Simulation summary

Compound & Symmetry & System & Theory & Remark & Result & experimental value \\
\hline
AlWMo & Fmm2 & - & MACE-MPA-0 (machine-learned potential) & - & formation enthalpy -0.08 eV/atom & - \\
wurtzite zinc(II) sulfide & - & uniaxial [11-20] strain of +1.2% & r2SCAN meta-GGA & - & atomic volume 19.7 Å³ per atom & unstrained ZnS (P63mc): volume = 19.81 Å³/atom (diffraction) \\
Al4Zn3La2Mg & P-4m2 & - & r2SCAN meta-GGA & - & ab-plane electron-phonon resistivity at 300 K 17.86 micro-ohm cm; phonon-limited resistivity along the c axis at 300 K 32.32 micro-ohm cm; electron-phonon coupling constant λ 0.322; mean free path of electrons at 300 K 9.748 nm & - \\
Mg2STe & I-42d & - & evGW0@r2SCAN & - & theoretical Eg (direct) 4.169 eV & - \\
LaY3Pd4O10 & Pm & +2.4% biaxial strain in the (001) plane & PBE0 & - & theoretical Eg (direct) 3.542 eV & - \\
YScIn2N4 & P4mm & -1% biaxial strain in the (001) plane & HSE06 hybrid DFT & - & atomic volume 12.6 Å³ per atom & - \\
ZnRuSr2O6 & I4/m & - & DFT (PBEsol) & - & net spin moment 0.20 μ_B/atom & - \\
LiY2Si2 & P4/mbm & - & r2SCAN meta-GGA & - & ab-plane electron-phonon resistivity at 300 K 47.69 micro-ohm cm; phonon-limited resistivity along the c axis at 300 K 81.70 micro-ohm cm; electron-phonon coupling constant λ 0.503; mean free path of electrons at 300 K 3.774 nm & - \\
NiMg5O6 & C2/m & - & HSE06 hybrid DFT & - & net spin moment 0.17 μ_B/atom & - \\
Zn3CuCa2 & R-3m & - & DFT-LDA & - & density of states N(E) averaged over approximately EF ± 0.2 eV 0.560 states/eV per atom & - \\
RhHf & Pmma & - & DFT (PBEsol) & - & formation enthalpy -0.82 eV/atom & RhHf (Pm-3m): formation enthalpy = -192 kJ/mol (give or take 0.023) \\
SnTl2HgI4 & C2/m & - & DFT (PBEsol) & - & formation enthalpy -0.61 eV/atom & - \\
V2Pd2C & R-3m & - & DFT (PBEsol) & without LO-TO splitting & highest optical phonon frequency at Γ 751 cm^-1 & - \\
Cd3Al3Bi3SeS2 & Cm & - & PET-OMat-S (machine-learned potential) & - & formation enthalpy -0.31 eV/atom & - \\
Ga3ZnY3Ge2 & P-62m & - & OFR2 & doubtful: it includes the strain energy of another functional's geometry & formation enthalpy -0.66 eV/atom & - \\
Sc2Te2Se & Cc & - & HSE06 hybrid DFT & - & a-axis lattice constant 12.30 Å; lattice parameter b 7.094 Å; unit-cell edge length c 7.721 Å; calculated density 4.990 g cm⁻³; average nearest-neighbour interatomic distance 2.774 Å; β angle of the conventional unit cell 123.1 degrees & - \\
InIrTiMg & F-43m & - & WC & doubtful: it includes the strain energy of another functional's geometry & formation enthalpy -0.42 eV/atom & - \\
NiZr3O & Cmcm & (010)-plane biaxial strain: +0.75% & DFT-LDA & - & density of states N(E) averaged over approximately EF ± 0.2 eV 0.691 states/eV per atom & - \\
KN3 (potassium azide) & R-3m & - & optB88-vdW & - & theoretical Eg (direct) 4.435 eV & - \\
HfZn6O8 & Fm-3m & - & DFT (PBEsol) & - & lowest ω_opt(Γ) (< 0 if imaginary) 42.46 cm^-1; birefringence (ne − no) 0.000 & - \\
Al2Cd2ZnS6 & P1 & - & HISS & - & theoretical Eg (direct) 3.823 eV & - \\
Zn3MgNa2K2P4 & Fmm2 & uniaxial [100] strain of +2% & DD-RSH-CAM & - & theoretical Eg (direct) 1.795 eV & - \\
HfScP2 & I41/amd & - & PET-OMAD-S (machine-learned potential) & without LO-TO splitting & highest optical phonon frequency at Γ 364 cm^-1 & - \\
HfSeTe & P-3m1 & - & optB88-vdW & without LO-TO splitting & highest optical phonon frequency at Γ 206 cm^-1 & - \\
TiNi4Ga & Cmmm & - & HSE06 hybrid DFT & - & lowest ω_opt(Γ) (< 0 if imaginary) -80.02 cm^-1 & - \\
Sr3Ba3As2PBr3 & Cm & - & PBEsol+D3(BJ) & doubtful & hole effective mass mh* harmonically averaged over directions 0.663 m₀ & - \\
ZrPtPdZn & F-43m & - & HSE06 hybrid DFT & - & theoretical energy band gap 0.00 eV & - \\
Ni3Sc5 & P4/mmm & - & HSEsol+SOC & - & theoretical energy band gap 0.00 eV & - \\
EuSi2 (europium disilicide) & I4/mmm & - & DFT (PBEsol) & - & net spin moment 2.24 μ_B/atom & - \\
MgCdSe2 & R3m & - & HSE06 hybrid DFT & doubtful: it includes the strain energy of another functional's geometry & formation enthalpy -1.08 eV/atom & - \\
MnPdNi2 & P4/mmm & - & HISS & - & density of states N(E) averaged over approximately EF ± 0.2 eV 0.218 states/eV per atom; spin polarization P close to the Fermi level -27.72 %; highest spin moment of any atom 4.471 Bohr magnetons & - \\
Cs3KI4 & Cmmm & - & r2SCAN meta-GGA & - & calculated density 3.537 g cm⁻³; average nearest-neighbour interatomic distance 3.747 Å; a-axis lattice constant 10.81 Å; lattice parameter b 15.25 Å; unit-cell edge length c 5.385 Å; average distance from Cs to its 6 nearest neighbors 3.860 Å & - \\